First-principles data

crystal, symmetry, system, functional, calculated band gap [eV], observed
SnMgSe2, P4/mmm, on the lattice of MgPbSe2, LDA (VWN), 0.00, -
BiTi2AlO6, I4mm, -, PBEsol, 0.00, -
L12 TiIr3, Pm-3m, at 4 GPa, HSE06, 0.00, -
Ge2Si11C, Imm2, -, HSE06, 0.42, -
MnK2CsSe4, I-42m, -, PBEsol, 0.69, -
Zr3Bi2Ga, Cmcm, -, HSEsol, 0.00, -
NaCl-type tin monosulfide, -, at 4.5 GPa, PBEsol, 0.00, SnS (Pnma) at ambient pressure: band gap 1.1 eV
In2CaSiO6, Cc, -3.6% biaxial strain in the (001) plane, HSE06, 3.96, -
LaBaNO, R3m, -0.8% biaxial strain in the (0001) plane, r²SCAN+rVV10, 1.11, -
C20H14F4O4, P-1, at 2 GPa, MN15-L, 2.72, -
Ba2Ca2AsBiS, I4mm, -, HSE06, 1.03, -
Al2Au3La, P6/mmm, -, HSE06, 0.00, -
AlGaCuAu, F-43m, on the lattice of NiCuGaAl, HSEsol+SOC, 0.00, -
Ir2NiSe4, C2/m, "-2.4% uniaxial strain along [001], other dimensions held", PBEsol+DMFT, 0.00, -
TiNb2Sn, P42/mmc, -, r2SCAN, 0.00, -
Al2P4N3As3, Amm2, on the lattice of Al2B4N3As3, HSE12s+SOC, 0.00, -
TiLiTl2Cl6, P-3m1, on the lattice of K2LiTiCl6, PBEsol, 0.00, -
Be5Hg3S7Se, P3m1, -, TM, 0.57, -
AuCeOS, Cmme, +5.4% shear strain between [010] and [001], OFR2, 0.00, -
monoclinic NbTe2, C2/m, -, HLE17, 0.00, "band gap 0 eV (a metal, no gap)"
La2MgPbO5, Immm, on the lattice of BaMgLa2O5, TASK, 2.76, -
Mn3CrMo4, P4/mmm, -, LDA, 0.00, -
B2 RuHf, Pm-3m, +3% uniaxial strain along [111], LAK, 0.00, -
Al3Ga2InP6, R3, on the lattice of InGa2Al3As6, PBEsol+D3, 1.05, -
Ag2Se3, Immm, on the lattice of Ag2Te3, MGGAC, 0.00, -
IrCo5Ag2, Amm2, +1% uniaxial strain along [001], HSE06, 0.00, -
NiCo4RuTi4, P4/mmm, +1.5% biaxial strain in the (001) plane, WC, 0.00, -
InZn2AgSe4, Pm, -, r2SCAN, 0.00, -
Tl2NaSmCl6, Fm-3m, -, WC, 0.00, -
Ru3Te4, R-3m, on the lattice of Pt3Te4, rev-vdW-DF2, 0.00, -
C5H4O3, P21/c, -, DD-PBE0, 6.57, -
BaAg2Pd, Cmcm, "+1.6% biaxial strain in the (100) plane, other dimensions held", r2SCAN, 0.00, -